DFT results

Calculations on Ru replacing Zn (RuZn) in Zn2SiO4 phase II (1 in 16) with PBEsol (remark: doubtful) yield a computed maximum bandgap in the neighbourhood of the Fermi energy of 1.887 eV. As measured, undoped Zn2SiO4 (willemite, R-3) has a band gap of 5.4 eV. With HSE06, we obtain for a neutral Zn vacancy (site 1 of 5) in HgZn5Se6 (P1) (24-atom cell) (remark: doubtful: the run may have ended in a false, metastable or unconverged electronic or spin state) a computed maximum bandgap in the neighbourhood of the Fermi energy of 1.729 eV. Calculations on Sb substituting for Te (site 5 of 6) in MgCd2Te3 (P3m1) (1 in 18) with B3LYP yield a computed maximum bandgap in the neighbourhood of the Fermi energy of 1.602 eV and a computed energy separation between the highest filled and lowest empty states of 0.000 eV. With HSE06, we obtain for P replacing O (PO) (site 2 of 4) in Ba4Ti3O10 (Fmm2) (1 in 20) (remark: doubtful: the run may have ended in a false, metastable or unconverged electronic or spin state) a computed maximum bandgap in the neighbourhood of the Fermi energy of 1.183 eV and a computed energy separation between the highest filled and lowest empty states of 0.000 eV. Calculations on K4V2O7 (C2/m) with PBEsol yield a computed maximum bandgap in the neighbourhood of the Fermi energy of 3.461 eV and a computed energy separation between the highest filled and lowest empty states of 3.461 eV. Calculations on P replacing O (PO) (site 1 of 2) in Mg2ScNbO6 (R3) (1 in 24) with HSE06 yield a computed maximum bandgap in the neighbourhood of the Fermi energy of 1.900 eV, a computed energy separation between the highest filled and lowest empty states of 1.900 eV, a total spin moment per cell of 1 μ_B and a maximum atom-resolved spin moment of 0.441 μ_B. Calculations on Mn substituting for Si (site 1 of 7) in 21R-SiC (R3m) (3.57% Mn) with HSE06 yield a computed maximum bandgap in the neighbourhood of the Fermi energy of 0.437 eV, a total spin moment per cell of 3 μ_B and a maximum atom-resolved spin moment of 3.232 μ_B. As measured, undoped SiC (21R, R3m) has a band gap of 2.86 eV (4.2 K, indirect, exciton gap (exciton binding energy not added)). Calculations on Se replacing P (SeP) (site 3 of 3) in In6GaP7 (R3) (1 in 14) with HSE06 yield a computed maximum bandgap in the neighbourhood of the Fermi energy of 1.283 eV and a computed energy separation between the highest filled and lowest empty states of 0.000 eV. Calculations on a neutral Li-on-Zn antisite (LiZn) in Nowotny–Juza LiZnAs (48-atom cell) with HSE06 yield a computed maximum bandgap in the neighbourhood of the Fermi energy of 1.649 eV and a computed energy separation between the highest filled and lowest empty states of 0.000 eV. In the lab, undoped LiZnAs (F-43m) shows a band gap of 1.5 eV (direct). With evGW0@r2SCAN, we obtain for a neutral Sr vacancy (site 1 of 2) in Sr3VN3 (Cmcm) (28-atom cell) (remark: doubtful) a computed maximum bandgap in the neighbourhood of the Fermi energy of 1.138 eV and a computed energy separation between the highest filled and lowest empty states of 1.138 eV. Calculations on Cs2LuAgCl6 (Fm-3m) with HSE06 yield a computed maximum bandgap in the neighbourhood of the Fermi energy of 5.191 eV and a computed energy separation between the highest filled and lowest empty states of 5.191 eV. With r2SCAN+D3(BJ), we obtain for S replacing Se (SSe) (site 1 of 5) in ordered MoSe1.25Te0.75 (Cm) (10% S) a computed maximum bandgap in the neighbourhood of the Fermi energy of 0.821 eV and a computed energy separation between the highest filled and lowest empty states of 0.821 eV. With HSE06, we obtain for As substituting for O (site 1 of 3) in Ta2O5 (Pmmn) (5% As) a computed maximum bandgap in the neighbourhood of the Fermi energy of 1.629 eV, a computed energy separation between the highest filled and lowest empty states of 1.629 eV, a total spin moment per cell of 1 μ_B and a maximum atom-resolved spin moment of 0.417 μ_B. When undoped Ta2O5 (Amm2) is measured, the band gap is 4.0 eV (powder, diffuse reflectance). Calculations on a neutral Sc-site vacancy (VSc) (6-fold site) in CaMgSc4O8 (R3m) (28-atom cell) with HSE06 (remark: doubtful) yield a computed maximum bandgap in the neighbourhood of the Fermi energy of 2.939 eV, a computed energy separation between the highest filled and lowest empty states of 1.613 eV, a total spin moment per cell of 3 μ_B and a maximum atom-resolved spin moment of 0.821 μ_B. Calculations on Au replacing Ag (AuAg) (site 2 of 2) in LaAg5F8 (I-4m2) (1 in 10) with DSH yield a computed maximum bandgap in the neighbourhood of the Fermi energy of 4.437 eV and a computed energy separation between the highest filled and lowest empty states of 4.437 eV. With r2SCAN, we obtain for ordered Ge0.4Si0.6 (I41) a computed maximum bandgap in the neighbourhood of the Fermi energy of 0.722 eV and a computed energy separation between the highest filled and lowest empty states of 0.722 eV. With RS-DDH, we obtain for a neutral O interstitial in KTaN2 (I-42d) (32-atom cell) a computed maximum bandgap in the neighbourhood of the Fermi energy of 4.099 eV and a computed energy separation between the highest filled and lowest empty states of 4.099 eV. In experiments on undoped KTaN2 (Pbca), the band gap is 2.5 eV (powder, diffuse reflectance). With BEEF-vdW, we obtain for Hf replacing Nb (HfNb) in pyrochlore KNbO3 (1 in 8) a computed maximum bandgap in the neighbourhood of the Fermi energy of 2.610 eV and a computed energy separation between the highest filled and lowest empty states of 0.000 eV. With HSE06, we obtain for Ca replacing Y (CaY) in YScCu2O2Se2 (P4mm) (1 in 4) a computed maximum bandgap in the neighbourhood of the Fermi energy of 2.076 eV and a computed energy separation between the highest filled and lowest empty states of 0.000 eV. Calculations on Ca4LaB3O10 (Cm) with LDA yield a computed maximum bandgap in the neighbourhood of the Fermi energy of 4.128 eV and a computed energy separation between the highest filled and lowest empty states of 4.128 eV. With DSH, we obtain for Si replacing Al (SiAl) (site 5 of 6) in ordered In0.125Ga0.125Al0.75N (P3m1) (16.7% Si) (remark: doubtful) a computed maximum bandgap in the neighbourhood of the Fermi energy of 1.019 eV, a total spin moment per cell of 0.360 μ_B and a maximum atom-resolved spin moment of 0.074 μ_B. Calculations on Cr replacing Ni (CrNi) (site 2 of 2) in α-NiMoO4 (1 in 4) with PBEsol+SOC yield a computed maximum bandgap in the neighbourhood of the Fermi energy of 0.730 eV and a computed energy separation between the highest filled and lowest empty states of 0.000 eV. In experiments on undoped NiMoO4 (C2/m), the band gap is 2.2 eV. Calculations on Au replacing Sn (AuSn) in 4H-SnS2 (1 in 18) with LDA (remark: doubtful: the moment doesn't fit the electron count, so bands are partly filled on this k-mesh) yield a computed maximum bandgap in the neighbourhood of the Fermi energy of 0.582 eV and a computed energy separation between the highest filled and lowest empty states of 0.000 eV. In experiments on undoped SnS2 (4-layer polytype, P63mc), the band gap is 2.22 eV (optical absorption). Calculations on the neutral Cu interstitial (Cu_i) in ordered Cd0.375Hg0.5Zn0.125S (Pm) (32-atom cell) with HSE06 yield a computed maximum bandgap in the neighbourhood of the Fermi energy of 1.183 eV and a computed energy separation between the highest filled and lowest empty states of 0.000 eV.